r²SCAN gives CaNiSn3 (Cmmm) a volume-normalized absorption cross section of a small nanosphere in water (400–700 nm) of 15 μm²/μm³ and a volume-normalized absorption cross section of a small nanosphere in water (700–1350 nm) of 6.6 μm²/μm³. r²SCAN predicts that SrMgIrO6 (P312, #149) has an intensity reflection coefficient at 450 nm of 48 %, an intensity reflection coefficient at 550 nm of 47 %, an intensity reflection coefficient at 633 nm of 40 % and an intensity reflection coefficient at 650 nm of 38 %. r²SCAN gives CaMnAl11 (C2/m, #12) (remark: metallic, and in good metals electrons carry most of the heat) a B/G ratio of 1.74, a longitudinal speed of sound of 6.75 km/s, a sound velocity v_T (shear mode) of 3.85 km/s, an average speed of sound of 4.28 km/s, a Debye temperature of 496 K and a glass limit of κ_lat of 1.2 W/mK. r²SCAN predicts that Pd8Sn (I4/mmm, #139) has a mean Bader effective charge Q_B of Pd of -0.12 e and a mean Bader effective charge Q_B of Sn of 0.95 e. HSE06 predicts that C17H12FNO (P-1) has a calculated smallest direct gap of 3.52 eV and a bandgap calculated with spin–orbit coupling (SOC) of 3.51 eV. r²SCAN predicts that WRh5 (Cmmm, #65) has a B_0 of 290 GPa. r²SCAN gives lithium imide (Pnma, #62) a mean Bader effective charge Q_B of Li of 0.86 e, a mean Bader effective charge Q_B of N of -1.94 e and a mean Bader effective charge Q_B of H of 0.21 e. r²SCAN predicts that Y5Sc4In4 (I4/m, #87) has an Y 4d orbital occupancy per atom of 1.9, an occupied Y 4d band centre relative to E_F of -1.42 eV, a Sc 3d orbital occupancy per atom of 1.8, an occupied Sc 3d band centre relative to E_F of -0.94 eV, an In 5s orbital occupancy per atom of 1.2 and an occupied In 5s band centre relative to E_F of -5.81 eV. r²SCAN gives Y4As2PS (P2/m, #10) an electric field gradient V_zz at P of 0.58 ×10²¹ V/m², a quadrupole asymmetry parameter for phosphorus of 0.97, an electric field gradient V_zz at S of 0.83 ×10²¹ V/m², a quadrupole asymmetry parameter for sulfur of 0.76, an absolute value of the nuclear quadrupole coupling constant of sulfur of 1.39 MHz and a maximum sulfur nuclear quadrupole resonance (NQR) frequency of 0.761 MHz. r²SCAN predicts that Ag3ZnGa3 (P63/m, #176) has an Im ε_inter at ħω = 3 eV of 8.5 and an Im ε_inter at ħω = 5 eV of 2.7. r²SCAN gives Ca6PdIn5 (Immm, #71) an Im ε_inter at ħω = 3 eV of 7.8 and an Im ε_inter at ħω = 5 eV of 4.6. r2SCAN+rVV10 gives CsRbCd2Sb2 (P-3m1) a CBM effective mass of 0.05 m_e. r²SCAN gives Fe2Ni5 (C2/c) a single-crystal elastic constant C46 of -9.1 GPa. r²SCAN predicts that ScAgZn4 (F-43m, #216) has a plasma frequency of 4.93 eV, an rms electron group velocity at E_F of 5.37 ×10⁵ m/s and an interconnect figure of merit ρλ of 11.5 ×10⁻¹⁶ Ω m². r²SCAN predicts that V2Fe2Au (P4/mbm, #127) has a mean Bader effective charge Q_B of V of 0.93 e, a mean Bader effective charge Q_B of Fe of -0.49 e and a mean Bader effective charge Q_B of Au of -0.89 e. r2SCAN+SOC predicts that K3TlBr6 (P21/c, #14) has a VB spin splitting of 0.00 meV, an α (VB spin splitting) of 0.00 eV Å, a SOC-induced conduction-band spin splitting of 0.00 meV and a spin-splitting coefficient α_CB of 0.00 eV Å. r2SCAN+rVV10 predicts that Sc2SnPo4 (C2/m, #12) has an electric field gradient V_zz at Sc of -0.30 ×10²¹ V/m², a quadrupole asymmetry parameter for scandium of 0.51, an absolute value of the nuclear quadrupole coupling constant of scandium of 1.61 MHz, a maximum scandium nuclear quadrupole resonance (NQR) frequency of 0.335 MHz, an electric field gradient V_zz at Sn of 1.17 ×10²¹ V/m² and a quadrupole asymmetry parameter for tin of 0.32. r²SCAN predicts that MgSn (C2/m) has a volume per atom of 24 Å3/atom. r²SCAN gives Sc8CAs3Te4 (R-3m, #166) an occupied As 4p band centre relative to E_F of -3.35 eV, a Te 5s orbital occupancy per atom of 1.7, an occupied Te 5s band centre relative to E_F of -12.14 eV, a Te 5p orbital occupancy per atom of 4.7 and an occupied Te 5p band centre relative to E_F of -3.76 eV. r²SCAN predicts that K4UO5 (P-1, #2) has a single-crystal elastic constant C11 of 73.7 GPa, a single-crystal elastic constant C12 of 20.5 GPa, a single-crystal elastic constant C13 of 22.8 GPa, a single-crystal elastic constant C22 of 83.9 GPa, a single-crystal elastic constant C23 of 31.0 GPa and a single-crystal elastic constant C33 of 90.9 GPa. r²SCAN predicts that Y6Ag2Zn (Immm, #71) has an average QTAIM atomic volume of Y of 23.4 Å³, an average QTAIM atomic volume of Ag of 33.2 Å³ and an average QTAIM atomic volume of Zn of 38.5 Å³. r²SCAN predicts that Sc2NiPt2Cu (Ibam, #72) has a plasma frequency of 3.22 eV, an rms electron group velocity at E_F of 3.82 ×10⁵ m/s, an interconnect figure of merit ρλ of 19.1 ×10⁻¹⁶ Ω m², a smallest principal plasma frequency of 3.01 eV, a largest principal plasma frequency of 3.59 eV and a product of bulk resistivity and mean free path (ρ_0λ) along the optimal axis of 15.1 ×10⁻¹⁶ Ω m². Experiment gives TiS (R-3m) a volume of 14.86 Å³/atom (diffraction). r²SCAN gives titanium monosulfide (Pnma, #62) a volume per atom of 15 Å3/atom. r²SCAN gives pyrochlore cadmium osmate a Cd 4d orbital occupancy per atom of 9.9, a barycentre of the filled part of the Cd 4d band referenced to the valence band edge E_v of -7.53 eV, an Os 5d orbital occupancy per atom of 5.3, a barycentre of the filled part of the Os 5d band referenced to the valence band edge E_v of -4.65 eV, an O 2p orbital occupancy per atom of 5.0 and a barycentre of the filled part of the O 2p band referenced to the valence band edge E_v of -4.35 eV. r²SCAN gives kingstonite (Rh3S4) a G of 80.6 GPa, a modulus of elasticity of 207 GPa, a Poisson's ratio (μ) of 0.28, a density ρ of 6.48 g/cm³, a bulk modulus B of 159 GPa and a universal anisotropy index A^U of 0.18. r²SCAN gives Y3RhPt2Zn3 (P-62m) a reflection dip wavelength λ_dip of 510 nm and a R_min at the reflectivity dip of 42 %. r²SCAN gives K2TaNbO6 (P4mm) an E_coh with spin-orbit coupling of 6.11 eV per atom. r2SCAN+rVV10 predicts that Ca2ZnSb2 (P21/c) has an average QTAIM atomic volume of Ca of 15.2 Å³, an average QTAIM atomic volume of Zn of 17.9 Å³ and an average QTAIM atomic volume of Sb of 45.2 Å³. r²SCAN gives Y4AlSeS2 (P2/m) a real part of the dielectric constant at a wavelength of 633 nm of -0.98 and an imaginary part of the dielectric function at 633 nm of 10. r²SCAN predicts that ZrPdPt2 (P4/mmm, #123) has a ΔH_f of -1.0 eV per atom. r²SCAN gives NbMoSi (Pnma, #62) an electronic density of states at the Fermi level N(E_F) of 0.67 per eV per atom. r²SCAN gives Ca2Ir4ZnSi3 (P-4m2) an average QTAIM atomic volume of Ca of 12.5 Å³, an average QTAIM atomic volume of Ir of 24.5 Å³, an average QTAIM atomic volume of Zn of 12.3 Å³ and an average QTAIM atomic volume of Si of 11.2 Å³.